Calculated properties

Measurements on InGaP2 (alloy, F-43m) find an electron mass of 0.092 m_e (film, optically detected cyclotron resonance). InGaP2 [P3m1, trigonal] ((0001) biaxial strain, ε = -0.75%) was studied in r²SCAN, where its me* equals 0.12 m₀.
Within rVV10, C5H4N2O2 [P2_1/m, monoclinic] (remark: doubtful) is found to have a me* of 2.95 m₀.
Within rVV10, BiOF [R-3m, rhombohedral] (+1.5% [1-100]/[0001] shear strain) (remark: doubtful) is found to have a me* of 0.51 m₀.
C16H8O3 [P212121] was studied in r2SCAN+rVV10, where its me* equals 2.32 m₀.
In experiments on unstrained Bi2Te3 (tetradymite, R-3m), the electron mass is 0.58 m_e (density-of-states). Bi2Te3 [P-3m1, trigonal] (biaxially strained by +2% in the (0001) plane, cell otherwise fixed) was studied in PBEsol+D3(BJ), where its me* equals 0.11 m₀.
Experiment gives unstrained Ge (Fd-3m) an electron mass of 0.08 m_e (smallest effective mass). ST12 Ge (biaxially strained by +1% in the (001) plane, cell otherwise fixed) was studied in r2SCAN+rVV10, where its me* equals 0.09 m₀.
C12H4I4Te2S4 [P-1, triclinic] was studied in HSE06+D3(BJ), where its me* equals 0.62 m₀.
Within r²SCAN, Ca2AlNbO6 [Fm-3m, cubic] is found to have a me* of 0.86 m₀.
Cd4GeSiO8 [P2/m] (on the lattice of Cd4SnSiO8) was studied in mBJ, where its me* equals 0.28 m₀.
Within r²SCAN, NaLa2TlSe3S [P1, triclinic] is found to have a me* of 0.83 m₀.
Within LDA, Cs2TaOCl5 [I4mm] (remark: doubtful) is found to have a me* of 1.15 m₀.
Within MS2, Mg2SiO4 [P-3m1, trigonal] ((0001) biaxial strain, ε = -0.8%) is found to have a me* of 0.40 m₀.
Within r²SCAN, Tl4CdHgSi2Se8 [P-42m, tetragonal] is found to have a me* of 0.44 m₀.
K3TeO4F [P-43m, cubic] was studied in HSEsol, where its me* equals 0.69 m₀.
In the lab, unstrained SiC (α, P63mc) shows an electron mass of 0.6 m_e (averaged effective mass). Within r²SCAN, 36H-SiC [P3m1, trigonal] ((0001) biaxial strain, ε = -0.75%) is found to have a me* of 0.51 m₀.
Within r²SCAN, LiNbRhGa [F-43m, cubic] is found to have a me* of 0.28 m₀.
Within r²SCAN, Ag3TlHfS4 [P-43m, cubic] is found to have a me* of 0.54 m₀.
thortveitite-type In2Si2O7 (biaxially strained by -4.5% in the (010) plane, cell otherwise fixed) was studied in HSE06, where its me* equals 0.40 m₀.
Within PBEsol, Li8SnGeO8 [Amm2] (+1.5% shear strain between [010] and [001]) is found to have a me* of 0.58 m₀.
Within r2SCAN+D3(BJ), C22H12N2O2S [P-1] (at 0.5 GPa) (remark: doubtful: the cell isn't fully relaxed) is found to have a me* of 4.51 m₀.
Within TASK, AgYF4 [P4/mmm, tetragonal] is found to have a me* of 0.69 m₀.
When As2Se3 (phase not stated) at ambient pressure is measured, the electron mass is 0.36 m_e. Within rev-vdW-DF2, As2Se3 [C2/m] (at 1.5 GPa) (remark: doubtful) is found to have a me* of 0.19 m₀.
Ga2Se2Te [I4_1md, tetragonal] ((100) biaxial strain, ε = -0.5%) was studied in MS-PBEl (remark: doubtful), where its me* equals 0.19 m₀.
Within r²SCAN, LaZrNbO6 [P-31c, trigonal] (keeping the LaTiNbO6 lattice) is found to have a me* of 1.73 m₀.
C6H16I2N2Pd [C2/c, monoclinic] (at 3 GPa) was studied in rVV10, where its me* equals 1.00 m₀.
Within optB88-vdW, TlInF2 [Amm2, orthorhombic] is found to have a me* of 0.46 m₀.
Within TPSS, AgAlSe2O8 [C2/m, monoclinic] (at 6 GPa) is found to have a me* of 0.45 m₀.
Cs2PdHg2Cl8 [C2/m, monoclinic] was studied in r2SCAN+rVV10 (remark: doubtful), where its me* equals 2.08 m₀.
Within MS1, Hg2Mg5S4Se3 [R3m, rhombohedral] is found to have a me* of 0.17 m₀.
Within TASK, SrCa3Po4 [Pm-3m] is found to have a me* of 0.38 m₀.
Within WC, NaS [Cmce, orthorhombic] is found to have a me* of 0.57 m₀.
Within PBEsol, Mg2LaTaO6 [R-3, rhombohedral] (uniaxial strain ε = +1% along [11-20]) (remark: doubtful) is found to have a me* of 1.02 m₀.